At the r²SCAN level, VMnFeGa (F-43m) (uniaxial strain ∥ [111]: +1.2%) (remark: doubtful) shows a net magnetization of 1.1 μB per atom. In the lab, unstrained VMnFeGa (alloy, disordered L2_1-type Heusler, Fe/Mn mixed 50:50, Fm-3m) shows a saturation moment per atom of 0.23 μB (5 K, isothermal magnetization).
At the LAK level, VCrFe (P4/nmm) (remark: doubtful) shows a net magnetization of 0.5 μB per atom.